We ran PET-OMAD-S (machine-learned potential) on zinc-blende GaP [F-43m] (at 2 GPa) and found that its shear modulus (Hill average) is 45.48 GPa, its Young's modulus (Hill average) is 116.3 GPa, its elastic constant C11 is 127.6 GPa, its elastic constant C12 is 67.23 GPa, its elastic constant C44 is 59.88 GPa and its Poisson's ratio (Hill average) is 0.278. When GaP (F-43m) at ambient pressure is measured, the shear modulus is 55.3 GPa (isotropic average of measured elastic constants), the Young's modulus is 142 GPa, the C12 is 62.53 GPa (single crystal, 300 K), the C44 is 70.5 GPa (single crystal, 298 K) and the Poisson's ratio is 0.31 (single crystal). When GaP (cubic, F-43m) at ambient pressure is measured, the C11 is 142 GPa (single crystal, 298 K). When beta-cristobalite SiO2 [I-42d] (-4.5% (110) biaxial strain) is calculated with DFT-PBEsol, the shear modulus (Hill average) is 24.84 GPa, the Young's modulus (Hill average) is 57.82 GPa, the energy relative to the unstrained cell is 16.49 meV/atom, the mean in-plane stress, positive in tension is -3.857 GPa and the Poisson's ratio (Hill average) is 0.164. In the lab, unstrained SiO2 (amorphous) shows a Poisson's ratio of 0.17 (glass). In the lab, unstrained SiO2 (amorphous, silica glass) shows a shear modulus of 31.2 GPa. In the lab, unstrained SiO2 (amorphous, vitreous) shows a Young's modulus of 73 GPa (298 K). We ran DFT-PBEsol on Ba2ZnN2 [I4/mmm] and found that its shear modulus (Hill average) is 25.23 GPa, its Young's modulus (Hill average) is 66.36 GPa, its elastic constant C11 is 93.33 GPa, its elastic constant C12 is 33.31 GPa and its elastic constant C13 is 40.18 GPa. When half-Heusler SnNiHf [F-43m] is calculated with PET-OMAD-S (machine-learned potential), the shear modulus (Hill average) is 70.10 GPa, the Young's modulus (Hill average) is 176.7 GPa, the elastic constant C11 is 234.7 GPa, the elastic constant C12 is 66.72 GPa, the elastic constant C44 is 62.10 GPa and the Poisson's ratio (Hill average) is 0.260. Experiment gives it a shear modulus of 65.9 GPa (half-Heusler, isotropic polycrystal, printed as c44, RUS), a Young's modulus of 161.1 GPa (half-Heusler, polycrystal, RUS) and a Poisson's ratio of 0.223 (half-Heusler, polycrystal, RUS).